{"formula": "GaVO4", "sg": "P42/mmc", "xc": "r²SCAN", "computed band gap Eg [eV]": 2.60}
{"formula": "Rh3Sc4Sn", "sg": "P4/mmm, no. 123", "xc": "r²SCAN", "computed band gap Eg [eV]": 0.00}
{"formula": "Al2SiTe", "sg": "I-42d, no. 122", "xc": "HSE06+D3", "computed band gap Eg [eV]": 1.51}
{"formula": "GaS3Sb", "sg": "Cmc2_1, no. 36", "xc": "HSE", "computed band gap Eg [eV]": 2.40}
{"formula": "CuInMg30O72V16", "sg": "P3, no. 143", "xc": "HSE", "computed band gap Eg [eV]": 1.27}
{"formula": "B6In5O18Y", "sg": "P-3, no. 147", "xc": "HSE", "computed band gap Eg [eV]": 4.84}
{"formula": "PtSn2Te", "sg": "P-3m1", "xc": "r2SCAN+rVV10", "computed band gap Eg [eV]": 0.00}
{"formula": "Ga40Ho21Sb2", "sg": "P-1, no. 2", "xc": "HSE", "remark": "4f levels left out", "computed band gap Eg [eV]": 0.00}
{"formula": "Hf2O5Tl2", "sg": "P-1, no. 2", "xc": "HSE", "computed band gap Eg [eV]": 2.27}
{"formula": "BaGeNaSe5Sr4", "sg": "Amm2, no. 38", "xc": "HSE", "computed band gap Eg [eV]": 1.98}
{"formula": "Al3CuMn3Si", "sg": "Amm2, no. 38", "xc": "r²SCAN", "computed band gap Eg [eV]": 0.00}
{"formula": "Be2CdSe3", "sg": "Fdd2, no. 43", "xc": "HSE", "computed band gap Eg [eV]": 3.34}
{"formula": "ordered Cd0.5Zn0.5Te", "sg": "Pna2_1, no. 33", "xc": "HSE06+D3", "computed band gap Eg [eV]": 2.04}
{"formula": "FLiO3U", "sg": "Pnma, no. 62", "xc": "r2SCAN+D4", "computed band gap Eg [eV]": 2.01}
{"formula": "AgBa2O3", "sg": "Cmcm, no. 63", "xc": "HSE", "computed band gap Eg [eV]": 2.01}
{"formula": "ordered Mg0.5Cd0.5S", "sg": "I-42d, no. 122", "xc": "HSE", "computed band gap Eg [eV]": 3.27}
{"formula": "InMg2Sc7Se2Te14Ti", "sg": "R3m, no. 160", "xc": "HSE", "computed band gap Eg [eV]": 0.70}
{"formula": "Sm2Zr2O7", "sg": "Fd-3m", "xc": "r²SCAN", "remark": "4f levels left out", "computed band gap Eg [eV]": 3.81}
{"formula": "W9TeO30", "sg": "P21/m", "case": "no spin", "xc": "HSE", "computed band gap Eg [eV]": 2.22}
{"formula": "Cd4CuZr5", "sg": "P4/n, no. 85", "xc": "r²SCAN", "computed band gap Eg [eV]": 0.00}
{"formula": "yttrium oxysulphide (Y2O2S)", "sg": "Immm, no. 71", "lab value": "Y2O2S (P-3m1): band gap 4.6 eV", "xc": "GW (G₀W₀@r2SCAN)", "computed band gap Eg [eV]": 5.01}
{"formula": "CeNb3O9", "sg": "Pna2_1, no. 33", "xc": "r²SCAN", "computed band gap Eg [eV]": 0.00}
{"formula": "C3N12Y8", "sg": "P-31m, no. 162", "xc": "HSE", "computed band gap Eg [eV]": 1.55}
{"formula": "NaSi8Y7", "sg": "Pmmn, no. 59", "xc": "r²SCAN", "computed band gap Eg [eV]": 0.00}